Experiment gives Tl2S5 (P212121) a volume of 25.97 Å³/atom (diffraction). When thallium pentasulfide (Tl$_2$S$_5$) [No. 19] is calculated with r²SCAN+rVV10, the V/N is 25.7 A^3/atom.

We ran r²SCAN+U (on a learned potential's structures, which DFT didn't relax again where its forces were small, with any size correction from that potential's own relaxations) on PrVO$_3$ (praseodymium vanadium oxide) [No. 14] (ion: H, by: interstitial, directions: 1) and found that its diffusion barrier of interstitial hydrogen along the most favourable path is 0.474 eV.

We ran r²SCAN+rVV10 on Tm$_2$TeS$_2$ [No. 71] (remark: 4f levels left out) and found that its calculated band gap is 2.05 eV.

When cubic URh3B [Pm-3m] is calculated with r2SCAN, the V/N is 14.9 A^3/atom.